Formula & Space group & Case & Method & Result & measured \\
\hline
SbSeI & P3m1, no. 156 & - & r2SCAN+rVV10 & calculated electronic band gap 1.36 eV & SbSeI (Pnma): optical gap 1.7 eV (from a Tauc plot for direct transitions, at an unstated temperature, by diffuse reflectance, on a powder) \\
AcSrO$_{2}$I & Cmcm, no. 63 & - & HSE06 hybrid DFT & net spin moment 0.00 μ_B/atom & - \\
AuCsSi & Immm, no. 71 & - & r2SCAN meta-GGA & electrical resistivity due to phonon scattering at 300 K in the direction of highest conductivity, calculated with r²SCAN 18.94 micro-ohm cm & - \\
Bi$_{2}$O$_{3}$ & P$\bar{3}$m1, no. 164 & - & r2SCAN+rVV10 & net spin moment 0.00 μ_B/atom & - \\
Th$_{2}$Se$_{5}$ & Pbcn, no. 60 & - & r2SCAN meta-GGA & net spin moment 0.00 μ_B/atom & - \\
Ba2ZnWO6 & Fm-3m & - & DD-r2SCANH with spin-orbit coupling & DD-r²SCANH E$_{g}$(min. direct) − E$_{g}$(fundamental) 0.09 eV & - \\
ordered K$_{0.5}$Na$_{0.5}$B$_{5}$C & I4mm, no. 107 & gap: G0W0, wavelength: 1550, thickness: 500 & r2SCAN meta-GGA & calculated Kane energy E$_{P}$ of the lowest direct interband transition 0.00 eV & - \\
NiSrSi$_{3}$ & I4mm, no. 107 & - & r2SCAN meta-GGA & net spin moment 0.00 μ_B/atom & - \\
CsIBr$_{2}$ & R$\bar{3}$m, no. 166 & - & DD-r2SCANH with spin-orbit coupling & calculated electronic band gap 3.80 eV & - \\
SrGe$_{3}$ & Pm$\bar{3}$m, no. 221 & - & r2SCAN meta-GGA & net spin moment 0.00 μ_B/atom & - \\
TiThCl$_{8}$ & C2, no. 5 & - & r2SCAN+rVV10 & enthalpy of formation -2.16 eV atom⁻¹ & - \\
Au$_{3}$K$_{2}$BH$_{4}$ & P3, no. 143 & - & r2SCAN+rVV10 & enthalpy of formation -0.33 eV atom⁻¹ & - \\
ordered Rb$_{0.5}$K$_{1.5}$S$_{3}$ & Cm, no. 8 & - & time-dependent LDA & main EELS peak energy (TDDFT) 20.7 eV & - \\
Ho$_{2}$CF$_{2}$ & P$\bar{3}$m1, no. 164 & - & r2SCAN meta-GGA & ρ 8.84 g/cm^3; signed distance to the hull of all other phases (positive above) -102 meV atom⁻¹ & - \\
Ba$_{2}$Li$_{3}$NaAs$_{3}$ & P$\bar{6}$2m, no. 189 & - & r2SCAN+rVV10, from the optical spectrum & Drude plasma energy ħω_p 1.95 eV & - \\
LuMg2SbO6 & R3 & - & HSE06 hybrid DFT & calculated electronic band gap 5.10 eV & - \\
V$_{2}$Hg$_{3}$O$_{8}$ & P2$_{1}$/c, no. 14 & - & r2SCAN meta-GGA & volume per atom 17.3 Å³/atom & - \\
Sr2TiGeO6 & Fm-3m & - & r2SCANh & net spin moment 0.00 μ_B/atom & - \\
Mo$_{2}$HfO$_{8}$ & P$\bar{3}$m1, no. 164 & - & r2SCAN meta-GGA & volume per atom 16.6 Å³/atom & - \\
Ca$_{2}$SrCl$_{6}$ & P$\bar{3}$1m, no. 162 & - & HSE06, on the structure from r2SCAN+rVV10 & optical dielectric constant ε$_{∞}$ calculated with HSE06 2.59 & - \\
Al$_{2}$Ca$_{3}$Ge$_{2}$ & Immm, no. 71 & - & r2SCAN meta-GGA & net spin moment 0.00 μ_B/atom & - \\
CsSb$_{2}$F$_{7}$ & C2, no. 5 & - & PBE0 & volume per atom 21.8 Å³/atom & CsSb2F7 (C2/c): volume 18.57 Å³/atom (diffraction) \\
SbAsTe$_{3}$ & P$\bar{3}$m1, no. 164 & - & HSE06 hybrid DFT & calculated smallest direct band-gap energy E$_{g}$,dir 0.59 eV & - \\
Rb$_{2}$Po$_{2}$O$_{5}$ & Pba2, no. 32 & - & HSE06 hybrid DFT & calculated electronic band gap 2.29 eV & - \\